First-principles data

Compound & Symmetry & System & Theory & Remark & Result & measured \\
\hline
La$_{2}$Ga$_{3}$Sn$_{3}$ intermetallic & Pmmm, No. 47 & - & r2SCAN & - & B$_{0}$ 59 GPa & - \\
CaNi6Si4 & P-6m2 & - & r2SCAN & - & shear elastic modulus 72 GPa; Young's modulus E 190 GPa & - \\
AgFSSr & P4/nmm, No. 129 & - & HSE06 & - & calculated E$_{g}$ 2.4 eV & - \\
YMg$_{2}$Si$_{2}$ (yttrium magnesium silicide) & P$\bar{3}$m1, No. 164 & - & r2SCAN & - & B$_{0}$ 63 GPa & - \\
RuGe53 & F-43m & - & r2SCAN & - & net spin moment 0.0 μB/atom & - \\
ZnInGaS$_{4}$ (zinc indium gallium sulfide) & I$\bar{4}$, No. 82 & (100) face & r2SCAN & - & surface energy per unit area 0.6 J/m² & - \\
Cu$_{3}$AlSe$_{4}$ (copper aluminum selenide) & I$\bar{4}$2m, No. 121 & - & r2SCAN+rVV10 & - & volume 21 Å³ per atom & - \\
Ag$_{16}$Cd$_{7}$Ge$_{8}$PdSe$_{24}$Te$_{8}$ & Cm, No. 8 & - & HSE06 & - & calculated E$_{g}$ 0.4 eV & - \\
Mg$_{3}$Hg$_{2}$S$_{5}$ (magnesium mercury sulfide) & I$\bar{4}$m2, No. 119 & - & HSE06 & - & calculated minimum direct band gap 1.97 eV & - \\
Ca4V2O9 & P-3c1 & - & r2SCAN & - & hole polaron level depth (ε$_{pol}$ − E$_{VBM}$) 2.09 eV; self-trapped hole (STH) binding energy 0.86 eV; O-centered hole polaron level depth 2.09 eV & - \\
Zr$_{48}$CoSi$_{15}$ (zirconium cobalt silicide) & P1, No. 1 & - & LDA & - & B$_{0}$ 127 GPa & - \\
As$_{7}$In$_{24}$NiSe$_{48}$ & P1, No. 1 & - & r2SCAN+rVV10 & - & volumetric mass density 5.45 g/cc; energy relative to competing phases 46 meV per atom; E$_{coh}$ per atom 3.25 eV atom⁻¹ & - \\
Hf$_{3}$ZrN$_{2}$ (hafnium zirconium nitride) & Pm, No. 6 & (11$\bar{1}$) face & r2SCAN & - & surface energy per unit area 2.1 J/m² & - \\
CaCu5-type Cu$_{5}$Sr & P6/mmm, No. 191 & (11$\bar{2}$0) face & r2SCAN & - & surface energy per unit area 1.2 J/m² & - \\
As$_{4}$BeGe$_{2}$Zn & I$\bar{4}$2m, No. 121 & - & HSE06 & - & enthalpy of formation -0.2 eV atom⁻¹ & - \\
InSn$_{2}$Bi intermetallic & Pmmn, No. 59 & - & r2SCAN+rVV10 & - & enthalpy of formation 0.0 eV atom⁻¹ & - \\
OsSb2 & Pnnm & - & r2SCAN+rVV10 & - & volume 22 Å³ per atom & volume = 20.95 Å³/atom (diffraction) \\
MgAg$_{3}$Al intermetallic & P4/mmm, No. 123 & - & r2SCAN & - & B$_{0}$ 91 GPa & - \\
K$_{2}$CuVSe$_{4}$ (potassium copper vanadium selenide) & Fddd, No. 70 & - & HSE06 & - & calculated E$_{g}$ 1.9 eV & - \\
Sr$_{2}$YTaO$_{6}$ (strontium yttrium tantalum oxide) & I4/m, No. 87 & - & HSE06 & - & calculated minimum direct band gap 5.51 eV & Sr2YTaO6 (P21/c): band gap = 4.7 eV (powder, diffuse reflectance) \\
S$_{4}$SiTl$_{4}$ & Cc, No. 9 & - & r2SCAN & - & shear elastic modulus 7 GPa; Young's modulus E 18 GPa & - \\
RuSi$_{2}$ (ruthenium silicide) & Cmce, No. 64 & - & r2SCAN+rVV10 & - & volumetric mass density 6.28 g/cc; energy relative to competing phases -46 meV per atom; E$_{coh}$ per atom 6.01 eV atom⁻¹ & - \\
Sr$_{4}$CaO$_{5}$ (strontium calcium oxide) & I4/m, No. 87 & - & DD-RSH-CAM with spin-orbit coupling & - & offset of the lowest direct gap above the band gap calculated with DD-RSH-CAM 0.09 eV & - \\
wolframite-type MnMoO$_{4}$ & - & neutral V$_{\mathrm{O}}$ & r2SCAN & - & net magnetic moment of the vacancy supercell relative to the pristine supercell 0.01 μB & - \\
K$_{2}$Cu$_{2}$Te$_{5}$ (potassium copper telluride) & Cmcm, No. 63 & - & r2SCAN+rVV10 & - & enthalpy of formation -0.5 eV atom⁻¹ & - \\
(111) As2 Fe1 V1 surface & Pbcn & - & r2SCAN & - & work function Φ 4.7 eV & - \\
2H-WSe2 & P63/mmc & C on Se's site & the study of a defect (r2SCAN+rVV10, against HSE06's band edges) & - & ΔH$_{f}$ of the defect at E$_{F}$ = E$_{VBM}$ + E$_{g}$/2 in its most favorable growth limit 2.45 eV & - \\
LuGa$_{31}$O$_{48}$ (lutetium gallium oxide) & R3, No. 146 & - & B3LYP & - & enthalpy of formation -2.0 eV atom⁻¹ & - \\
Zr$_{6}$N (zirconium nitride) & P$\bar{3}$m1, No. 164 & - & r2SCAN & - & B$_{0}$ 113 GPa & - \\
PbLa$_{2}$S$_{4}$ (lead lanthanum sulfide) & I$\bar{4}$2d, No. 122 & (100) face & r2SCAN+rVV10 & may be polar & surface energy per unit area 0.9 J/m² & - \\
CaCu$_{4}$As$_{3}$ (calcium copper arsenide) & P4/mmm, No. 123 & (103) face & r2SCAN & - & surface energy per unit area 0.6 J/m² & - \\
HfMn$_{2}$ intermetallic & P6$_{3}$/mmc, No. 194 & (0001) face & r2SCAN & - & surface energy per unit area 2.3 J/m² & - \\